First-principles data

Q: What does DFT-PBE give for TaMoN (P4/nmm)?
A: The volume is 12.5 Å³/atom.
In experiments on it, the volume is 12.34 Å³/atom (diffraction).

Task: estimate the PET-MAD-S 1.6 (machine-learned potential) result for ZrSiC2 (R3m) (+0.8% uniaxial strain along [0001]).
Answer: volume 13.4 Å³/atom

Q: What does PET-OMat-S (machine-learned potential) give for Ti3SnO8 (C2/m) (+2.4% biaxial strain in the (001) plane)?
A: The volume is 11.4 Å³/atom.

Task: estimate the DFT-PBEsol result for Ge5Si7 (P3m1) (ε_[1-100] = +1%, uniaxial).
Answer: volume 21.3 Å³/atom

Task: estimate the DFT-PBE result for ordered W0.5Mo0.5Co3 (P-6m2) (ε_[0001] = +1%, uniaxial).
Answer: volume 11.6 Å³/atom

Task: estimate the PBE+D2 result for CoPd (P-6m2).
Answer: volume 12.8 Å³/atom

Q: What does GFN1-xTB (tight binding) give for CaF2-type NiSi2 (ε_[001] = -3%, uniaxial)?
A: The volume is 15.0 Å³/atom.
Experiment gives unstrained NiSi2 (Fm-3m) a volume of 13.17 Å³/atom (diffraction).

Task: estimate the rSCAN result for rutile GeO2 (P4_2/mnm) (ε_[001] = -2.4%, uniaxial).
Answer: volume 9.2 Å³/atom
As measured, unstrained GeO2 (P42/mnm) has a volume of 9.21 Å³/atom (diffraction).

Task: estimate the DFT-PBEsol result for ordered Ga0.25Al0.75As (Pm).
Answer: volume 22.9 Å³/atom

Task: estimate the DFT-PBE result for anti-rutile Ti2N ((001) biaxial strain, ε = -1%).
Answer: volume 12.2 Å³/atom
As measured, unstrained Ti2N (P42/mnm) has a volume of 12.37 Å³/atom (diffraction).

Q: What does DFT-PBE give for zinc-blende Sn0.5Ge0.5?
A: The volume is 30.0 Å³/atom.

Task: estimate the GFN1-xTB (tight binding) result for CoNi4Si10 (R-3m).
Answer: volume 14.6 Å³/atom

Task: estimate the DFT-PBEsol result for B1 GaAs.
Answer: volume 18.8 Å³/atom
When GaAs (F-43m) is measured, the volume is 22.59 Å³/atom (diffraction).

Task: estimate the DFT-PBE result for Nb3AsP2 (Cm) (25% unlike-species pairs, Cm ordering).
Answer: volume 16.7 Å³/atom

Q: What does DFT-PBEsol give for HfSnO4 (P21/m) (-0.5% biaxial strain in the (010) plane)?
A: The volume is 11.5 Å³/atom.

Q: What does LAK give for HfTaTi2Si4 (Pmmm) (under 12 GPa)?
A: The volume is 14.7 Å³/atom.